N-phase NaNbO3 by DFT-LDA => lattice constant a 5.428 angstrom, length of lattice vector c 13.58 angstrom, density 4.712 g/cm^3, mean nearest-neighbour distance 1.985 angstrom, min. internuclear distance 1.894 angstrom; vs expt.: a = 5.486, c = 13.73 Å (84 K, diffraction); NaNbO3 (lueshite, Pbcm): density = 4.44 g/cm³
orthorhombic ordered Pb3Cd0.5Hg0.5SeTe3 [#44] by PET-OMat-S (machine-learned potential) => ΔEf -0.38 eV/atom
monoclinic ZrTaSe2Te2 [#10], neutral zirconium on the selenium site (Zr_Se), 24-atom cell, from the pure elements by PET-MAD-S 1.6 (machine-learned potential) => defect formation enthalpy ΔHf 2.50 eV
orthorhombic ordered Cd0.5Zn0.5Te [#31], (100) face, 6.8 Å film by DFT (PBE) => IP 5.47 eV
monoclinic ordered Hf0.6Zr0.4S2 [#12], 2D sheet, 1 layer by PBE+D3(BJ) => electron affinity χ 5.22 eV
tetragonal Si4C3Ge [#121], phosphorus atom occupying a carbon lattice site (P_C) (site 1 of 2), 1 in 12 by DFT (PBE) (remark: doubtful) => substitutional energy -0.24 eV
orthorhombic Sr3ZrHfSnO9 [#38] by revPBE (remark: doubtful: it includes the strain energy of another functional's geometry) => ΔEf -2.74 eV/atom
monoclinic ordered Sn0.5Ge0.5S [#8], (010) face, 5.8 Å film by r2SCAN meta-GGA => electron affinity χ 3.93 eV